rhombohedral ordered Ga0.5Al0.5Sb in R-3m | revPBE | calculated band gap 0.0 eV
PbFCl-type LaSF, +3% biaxial strain in the (001) plane | DFT-LDA | atomic volume 19 Å³/atom; vs experimental value: unstrained LaSF (P4/nmm): volume = 18.96 Å³/atom (diffraction)
hexagonal ordered W0.25Mo0.75N in P-6m2 | GGA-PBEsol | atomic volume 10 Å³/atom
TiMo2 in I4/mmm | PET-OMat-S (machine-learned potential) | K0 189 GPa
CsCl-type IrAl | r²SCAN (remark: without LO-TO splitting) | highest phonon wavenumber at q = 0 (without LO–TO splitting) 294 cm^-1
MgCdTe2 in Cm | PET-OMAD-S (machine-learned potential) | transverse elastic wave velocity in the polycrystal 1.573 km/s | Debye temperature derived from elastic moduli 162.9 K
tetragonal Ta2IrCu in I4/mmm | GGA-PBE | calculated band gap 0.0 eV
CsCl-type RuGa, +2% biaxial strain in the (110) plane | r²SCAN (remark: without LO-TO splitting) | highest phonon wavenumber at q = 0 (without LO–TO splitting) 227 cm^-1
cubic ScPb3S4 in Pm-3m | GGA-PBEsol | crystallographic density Dx 6.924 g/cm^3 | average distance from each atom to its closest neighbor 2.878 Å | lattice parameter a 5.755 Å | average distance from Sc to its 6 nearest neighbors 2.878 Å | average distance from Pb to its 6 nearest neighbors 2.878 Å
CsRb3F4 in Pm-3m | GGA-PBEsol | birefringence (ne − no) 0.000
cubic Cs2AgBiBr6 in Fm-3m, at 1.5 GPa | PET-OMAD-S (machine-learned potential) | atomic volume 33 Å³/atom
Cd4Se3S in Cm | GGA-PBEsol | VRH shear modulus G 15.18 GPa | E_VRH 41.63 GPa | Γ-point frequency of the computational cell's topmost phonon branch 259.7 cm^-1 | mixing enthalpy with respect to P63mc CdSe and P63mc CdS 4.883 meV atom⁻¹ | νH 0.372 | polycrystalline longitudinal elastic wave velocity vl 3.691 km/s